DFT results

We ran MACE-MPA-0+D3(BJ) (machine-learned potential) on LuBiAl2O6 in P4/mmm, No. 123 (at a pressure of 10 GPa) and found that its volume is 9.8 Å³ per atom. We ran DFT (PBE) on In7P6As in Cm, No. 8 (remark: doubtful: it includes the strain energy of another functional's geometry) and found that its formation energy is -0.25 eV per atom. When 3C-SiC in F-43m is calculated with PBE+D4, the volume is 10.2 Å³ per atom. Measurements on it find a volume of 10.35 Å³/atom (diffraction). We ran DFT (PBEsol) on BaPb2Sn3O9 in P4/mmm, No. 123 and found that its calculated smallest direct gap is 1.604 eV. When InB7P8 in Pmm2, No. 25 (at a pressure of 3 GPa) is calculated with GFN1-xTB (tight binding) (remark: doubtful: it relaxed to a cell whose proportions differ from the given one's by over 8%), the volume is 15.4 Å³ per atom. We ran DFT (PBEsol) on Mo3Cr3Ge2 in R32, No. 155 and found that its calculated band gap is 0.00 eV. We ran PET-MAD-S 1.6 (machine-learned potential) on Sc3InN4 in Pm-3m, No. 221 (in the unit cell of Sc3TiN4) and found that its lowest optical phonon at the zone centre (negative if imaginary) is 181.5 cm⁻¹. We ran SCAN on Cs2LiLaF6 in Fm-3m, No. 225 and found that its calculated smallest direct gap is 7.541 eV. We ran revPBE+U on NaLaZr2O6 in P4/mmm, No. 123 (at a pressure of 12 GPa) and found that its shear modulus (Hill average) is 75.63 GPa, its Young's modulus (Hill average) is 201.3 GPa, its elastic constant C11 is 351.3 GPa, its elastic constant C12 is 90.64 GPa and its elastic constant C13 is 132.3 GPa. When CoNi2Si6 in I4/mmm (+0.5% biaxial strain in the (110) plane) is calculated with DFT-LDA, the density of states within about 0.2 eV of the Fermi level is 0.174 states/eV per atom. We ran optB88-vdW on Y166 in P6/mmm, No. 191 (in the unit cell of ZrMn6Sn6) and found that its largest spin moment on one atom is 2.160 μB. Measurements on unstrained YMn6Sn6 (P6/mmm) find an ordered moment of 2.25 μB (for Mn, 2 K, neutron diffraction). When GeSiO4 in Cmmm (+1% biaxial strain in the (100) plane) is calculated with DFT (PBEsol), the volume is 8.8 Å³ per atom. When FeCoNi2 in R-3m is calculated with EAM (force field), the bulk modulus is 160 GPa. When HfVSiGe in Pm (on the lattice of HfTiSiGe) is calculated with DFT (PBEsol), the mean distance to the nearest neighbour is 2.584 Å and the mean distance from the V site to its 12 nearest neighbours is 2.804 Å. We ran DFT (PBE) on KLaTi2O6 in Amm2, No. 38 (in the unit cell of KLaZr2O6) and found that its mean distance to the nearest neighbour is 2.041 Å and its mean distance from the Ti site to its 6 nearest neighbours is 2.113 Å. When BiTaC2 in P3m1, No. 156 is calculated with r2SCAN meta-GGA, the density of states within about 0.4 eV of the Fermi level is 0.301 states/eV per atom. When HfSSe in P3m1 is calculated with r²SCAN+rVV10, the mean electron effective mass is 0.57 electron masses. When Mo2SSe2Te in Pm, No. 6 is calculated with rev-vdW-DF2, the formation energy is -0.63 eV per atom. When Li4Cd2SnGeS8 in Pm is calculated with r2SCAN meta-GGA, the calculated smallest direct gap is 2.612 eV. We ran DFT (PBE) on FeIrNi2 in Pmm2, No. 25 (+0.5% axial strain in the [010] direction) and found that its volume is 12.1 Å³ per atom. When Sc2Ge2S5 in P-3m1 is calculated with rev-vdW-DF2, the volume is 20.7 Å³ per atom. When YAlS3 in R32, No. 155 is calculated with MACE-MPA-0+D3(BJ) (machine-learned potential), the volume is 20.6 Å³ per atom. We ran DFT (PBE) on RbInH4 in I-4m2, No. 119 and found that its formation energy is -0.02 eV per atom. When 4H-germanium carbide in P6_3mc, No. 186 ((0001) biaxial strain, ε∥ = +2%, ε⊥ = 0) is calculated with GW (G₀W₀@PBE), the calculated band gap is 2.65 eV. When a two-dimensional crystal of Ge2SeS is calculated with DFT-LDA, the formation energy is -0.19 eV per atom. We ran DFT (PBEsol) on HfVTi2O8 in Cmm2, No. 35 ((100) biaxial strain, ε∥ = +1%, ε⊥ = 0) and found that its net magnetic moment is 0.08 μB per atom. We ran PBE+U+D3(BJ)-ATM on ZnSn3O4 in I4mm, No. 107 (+1% axial strain in the [001] direction) and found that its volume is 17.4 Å³ per atom. When alpha-quartz silicon dioxide in P3_221, No. 154 is calculated with MACE-MPA-0 (machine-learned potential), the volume is 13.4 Å³ per atom. Experimentally, it has a volume of 12.58 Å³/atom (diffraction). We ran SevenNet-l3i5 (machine-learned potential) on In4P2AsSb in Pmm2, No. 25 and found that its shear modulus (Hill average) is 23.41 GPa, its Young's modulus (Hill average) is 60.26 GPa, its Poisson's ratio (Hill average) is 0.287, its Vickers hardness (empirical estimate) is 3.535 GPa, its longitudinal speed of sound in a polycrystal is 3.946 km/s and its transverse speed of sound in a polycrystal is 2.157 km/s. When GeVCSn in P3m1, No. 156 is calculated with AM05 (remark: not the ground state), the net magnetic moment is 0.33 μB per atom. We ran MACE-MPA-0 (machine-learned potential) on BaCa2PbO in P4/mmm, No. 123 and found that its formation energy is -1.47 eV per atom. When In3GaN4 in Pm, No. 6 (+3% axial strain in the [010] direction) is calculated with r2SCAN meta-GGA, the calculated smallest direct gap is 0.323 eV.